DFT results

formula  space group  case  expt.  method  remark  result
Sc2TaNbO8  C2  -  -  MACE-MPA-0 (machine-learned potential)  -  incompressibility 145 GPa
WMoCo2Al4  Pmm2  biaxial ε∥ = +1%, (001) plane  -  DFT (PBE)  not the ground state  net magnetic moment μ 0.2 Bohr magnetons per atom
manganese titanate-II  -  P = 8 GPa  -  DFT (PBEsol)  doubtful  direction-averaged hole mass mh (harmonic mean) 4.165 m0
SnSiC2  P63mc  [1-100]–[0001] shear strain: +4.5%  -  GW (G0W0 from PBE)  -  calculated min. direct gap 2.811 eV
Pb4STe3  Pm  -  -  optB88-vdW  -  atomic volume 35 A^3/atom
Si2GeSn  R3m  biaxial ε∥ = +1.5%, (10-10) plane  -  DFT (PBE)  -  atomic volume 25 A^3/atom
Zr2GeSiO8  I-4  -  -  DFT (PBE)  -  a 4.844 Å; lattice constant c 10.66 Å; ρ_calc 5.459 g/cm3; average nearest-neighbor distance 1.801 Å; minimum first-shell coordination distance d_min of Zr 2.122 Å; largest Zr–ligand distance in the first coordination shell 2.340 Å
Lu2MnS4  Fd-3m  -  volume 23.26 Å³/atom (diffraction)  DFT (PBEsol)  -  atomic volume 22 A^3/atom
SiGeO4  I41md  under uniaxial strain of -1% in the [001] direction  -  PBEsol+D3(BJ)  -  energy relative to the unstrained structure 1.501 meV atom⁻¹; uniaxial stress (tension positive) -5.473 GPa
SnGe2Si  Cm  R3m configuration, 75% heteroatomic pairs  -  DFT (PBE)  -  DOS within ~0.4 eV of EF 0.088 states/eV per atom; relative energy taking the Cm atomic ordering with 62% unlike-species pairs as zero 35.21 meV atom⁻¹
KNa2Mn2O4  Cmcm  -  -  PBE+U  -  E_f -1.7 eV per atom
Si3CSn2  P3m1  P = 2 GPa  -  DFT (PBE)  -  atomic volume 21 A^3/atom
NbZrO4  P4/mmm  under uniaxial strain of +3.6% in the [110] direction  -  DFT (PBEsol)  -  a 3.602 Å; lattice constant c 4.932 Å; ρ_calc 6.446 g/cm3; average nearest-neighbor distance 2.171 Å; minimum first-shell coordination distance d_min of O 2.165 Å; largest O–ligand distance in the first coordination shell 2.602 Å
YAlN2  R-3m  -  -  DFT (PBEsol)  -  direction-averaged hole mass mh (harmonic mean) 0.444 m0; G_VRH 101.0 GPa; polycrystalline Young's modulus (Hill) 259.0 GPa; C11 350.0 GPa; C12 138.6 GPa
HfTaC2  Pm  -  -  r2SCAN meta-GGA  -  DOS within ~0.4 eV of EF 0.235 states/eV per atom
MnZnPBr  R3m  -  -  DFT-LDA  -  atomic volume 18 A^3/atom
ζ′-Au5Sn  -  under uniaxial strain of -4.5% in the [1-100] direction  unstrained Au5Sn (ζ', hcp, R32): density 17.08 g/cm³; unstrained Au5Sn (R32): a = 5.092, c = 14.333 Å (diffraction)  DFT (PBE)  -  a 5.042 Å; lattice constant c 14.81 Å; ρ_calc 16.29 g/cm3; average nearest-neighbor distance 2.847 Å; minimum first-shell coordination distance d_min of Sn 2.853 Å; largest Sn–ligand distance in the first coordination shell 3.054 Å
SiO2  Ima2  -  SiO2 (P3221): volume 12.58 Å³/atom (298 K, diffraction)  DFT (PBEsol)  -  atomic volume 18 A^3/atom
CoFe  Pmm2  -3% biaxial strain in (001), no Poisson relaxation  unstrained CoFe (Pm-3m): saturation moment per atom 2.4 μB (nearly complete atomic order)  DFT (PBEsol)  -  net magnetic moment μ 2.1 Bohr magnetons per atom
LaTeCl  P63mc  -  -  PBE0@PBE  -  calculated min. direct gap 4.298 eV
Ge5Si  P-3m1  biaxial ε∥ = -1%, (0001) plane  -  GFN1-xTB (tight binding)  -  energy relative to the unstrained structure 2.247 meV atom⁻¹; average of the two in-plane principal stresses (tension taken as positive) -1.464 GPa
TiMoVN3  Imm2  P = 9 GPa  -  DFT (PBEsol)  -  DOS within ~0.2 eV of EF 0.614 states/eV per atom
TaVO5  Cmmm  -  TaVO5 (Pnma): volume 16.19 Å³/atom (diffraction)  DFT (PBE)  -  atomic volume 17 A^3/atom
Ag2HCl  R-3m  -  -  r2SCAN meta-GGA  -  E_f -0.1 eV per atom